Simulation summary

crystal; space group; case; theory; result; experimental value
tetragonal Mn1 Ta4; I4/m; -; r2SCAN meta-GGA; electronic DOS in a window of about ±0.2 eV centered on the Fermi energy 0.778 states/eV per atom; -
trigonal As2 Hf2 Se1; P-3m1; -; AM05; lowest zone-centre optic mode frequency (negative when imaginary) 59.11 cm^-1; -
ZrTa2Mo; P4/mmm; -; PET-OMat-S (machine-learned potential); "modulus of rigidity (Hill average) 38.59 GPa; E_VRH 106.7 GPa; elastic modulus C11 266.7 GPa; elastic modulus C12 111.1 GPa; elastic modulus C13 99.41 GPa; elastic modulus C33 214.4 GPa"; -
ZnCdHg2Te4; P-42m; -; PET-OMAD-S+D3(BJ) (machine-learned potential); bulk modulus K 47 GPa; -
monoclinic Al3 As4 Ga5 P3 Sb1; Pm; -; HSE06 hybrid DFT; "ρ_calc 4.318 g/cm³; ⟨dNN⟩ 2.413 Å; a 6.935 Å; lattice constant b 4.003 Å; length of lattice vector c 13.28 Å; conventional unit-cell parameter β 100.1 deg"; -
triclinic Pt1 S4 Se2 Te2 Ti3; P1; -; rVV10; bulk modulus K 35 GPa; -
trigonal S1 Sn6 Te5; P-3m1; -4.5% equibiaxial strain in (10-10), other strain components zero; PET-OMat-S (machine-learned potential); lowest zone-centre optic mode frequency (negative when imaginary) 32.86 cm^-1; -
monoclinic K2 Pb1 Te4 Zr1; P2/m; -; SevenNet-0 (machine-learned potential); "modulus of rigidity (Hill average) 8.86 GPa; E_VRH 23.33 GPa; νH 0.316; longitudinal sound speed in the polycrystalline material 2.545 km/s; speed of sound (shear waves, polycrystal) 1.321 km/s; Debye temperature from elastic constants 133.0 K"; -
orthorhombic C1 N1; Pnnm; -; B3LYP; atomic volume 6.2 A^3/atom; -
K3AlP2; Ibam; -; GGA-PBEsol; "hole effective mass (harmonic mean over directions) 1.035 mₑ; modulus of rigidity (Hill average) 13.45 GPa; E_VRH 33.68 GPa; νH 0.253; longitudinal sound speed in the polycrystalline material 4.493 km/s"; -
L12 MnPt3; Pm-3m; +2% biaxial strain in the (111) plane, other dimensions held; PBEsol+SOC; calculated bandgap 0.00 eV; -
PbHg3ZnS5; R3m; -; r2SCAN meta-GGA; atomic volume 26.2 A^3/atom; -
cubic strontium chloride; -; -; r2SCAN meta-GGA; "modulus of rigidity (Hill average) 15.19 GPa; E_VRH 40.20 GPa; elastic modulus C11 74.13 GPa; elastic modulus C12 19.84 GPa; elastic modulus C44 10.09 GPa; νH 0.323"; shear modulus 14.34 GPa (fluorite, 300 K, Hill average of single-crystal constants, pulse ultrasonic elastic constants), C11 70.2 GPa (195 K, ultrasonic pulse echo), C12 16.4 GPa (195 K, ultrasonic pulse echo), C44 9.45 GPa (fluorite, single crystal, 300 K, ultrasonic), Poisson's ratio 0.313 (fluorite, 300 K, Hill average of single-crystal constants, pulse ultrasonic elastic constants)
cubic Al1 Cl6 Cs2 Li1; Fm-3m; under biaxial strain of +0.75% in the (111) plane; vdW-DF-cx; lowest zone-centre optic mode frequency (negative when imaginary) 62.52 cm^-1; -
tetragonal Au2 Hf1 In1; P4/mmm; -; HSE06 hybrid DFT; "elastic modulus C13 100.3 GPa; elastic modulus C33 136.2 GPa; elastic modulus C44 5.38 GPa; νH 0.444; longitudinal sound speed in the polycrystalline material 2.872 km/s; speed of sound (shear waves, polycrystal) 0.912 km/s"; -
rhombohedral As2 In7 P5; R3m; -; r2SCAN meta-GGA; heat of formation -0.38 eV atom⁻¹; -